- WC-type NbN (space group P-6m2), (11-20) surface, 13.3 Å film: r2SCAN WF 4.13 eV [experimental value: NbN (phase not stated): work function = 3.92 eV]
- In2GaAsSb2 (space group P3m1), Al substituting for In (next to 3 As and 1 Sb), 1 in 8: PBE energy of substitution -0.12 eV
- Mo3Al (space group Immm, #71): revPBE calculated bandgap energy 0.00 eV [experimental value: Mo3Al (Pm-3n): band gap = 0 eV (a metal, no gap)]
- BaGa2As2 (space group P2_1/c, #14): HSE06@PBE calculated direct band gap 1.879 eV
- GeSi3 (space group Pmma): LDA calculated bandgap energy 0.38 eV
- zircon-type yttrium orthovanadate (1 1 0) surface, slab thickness = 7.5 Å: PET-MAD-S 1.6 (machine-learned potential) surface energy σ 0.93 J/m2
- fluorite CdF2 (space group Fm-3m): r2SCAN calculated bandgap energy 3.72 eV [experimental value: band gap = 8.0 eV (approximate)]
- CuVOTe (space group P4/nmm, #129): PBEsol magnetic moment 0.52 μ_B/atom
- CsCl-type thallium(I) iodide: r2SCAN average volume per atom 38.3 Å³ per atom [experimental value: volume = 36.99 Å³/atom (diffraction)]
- β-copper(I) chloride (11-20) surface, slab thickness = 3.7 Å: PBEsol mean nearest-neighbour distance 2.203 Å, vertical distance between the film's topmost and bottommost nuclei 2.166 Å, closest atom–atom distance 2.203 Å
- VS2 (space group R-3m), sheet, 2 layers: PBE+D3(BJ) density of states within about 0.2 eV of the Fermi energy 0.729 states/eV per atom
- Mo2Cr (space group I4/mmm, #139): r2SCAN density of states within about 0.2 eV of the Fermi energy 0.641 states/eV per atom, average Fermi velocity 6.051 10⁵ m/s
- Hf2CSi (1 0 0) surface (space group Pmn2_1, #31), slab thickness = 6.4 Å: PBE WF 4.12 eV
- ScAlSb2 (space group R3m, #160): PET-OMAD-S (machine-learned potential) polycrystalline shear modulus in the Voigt-Reuss-Hill approximation 7.45 GPa, E_Hill 21.22 GPa, C11 61.52 GPa, C12 31.48 GPa, C13 38.28 GPa, C33 89.45 GPa
- K2Bi2SnS6 (space group P-31m, #162): LDA (remark: doubtful) CBM effective mass 0.74 m_e
- AgAl5 (space group P2/m, #10): BLYP density of states within about 0.4 eV of the Fermi energy 0.349 states/eV per atom
- cadmium metagermanate (CdGeO3) (space group R-3c, #167), Si_Ge, 1 out of 8: HSE06@PBE calculated largest gap near EF 2.902 eV, calculated HOMO-LUMO energy gap ΔEHL 2.902 eV
- MgZnO2 (space group P3m1): PBE length of lattice vector a 3.299 Å, cell length c 5.209 Å
- hexagonal BTO (space group P6_3/mmc, #194), In_Ti (site 2 of 2), 1 out of 6: LDA (remark: doubtful: it includes the strain energy of another functional's geometry) energy of substitution 6.69 eV
- Ru5Rh (1 0 0) surface (space group C2/m, #12), slab thickness = 13.1 Å: PBEsol density of states within about 0.2 eV of the Fermi energy 1.234 states/eV per atom
- C7Si (space group P3m1, #156): non-SCC DFTB+LJ (tight binding) average volume per atom 7.2 Å³ per atom
- Sn2Ge2SeS7, free-standing 2D crystal: PBE (remark: doubtful: it includes the strain energy of another functional's geometry) enthalpy of mixing from the two-dimensional end members SnGeSe4 and SnGeS4 of the same structure type 0.753 meV/atom
- Ge4Se3S (space group R3m): LDA (remark: doubtful: it includes the strain energy of another functional's geometry) E_f -0.20 eV per atom
- HfSi, (100) film, about 14 Å thick, with Ti for the outermost Hf: PBE mean nearest-neighbour distance 2.558 Å, separation of the outermost nuclei along the surface normal 11.79 Å, first-neighbor distance from a substitutional site to the film's host atoms 2.507 Å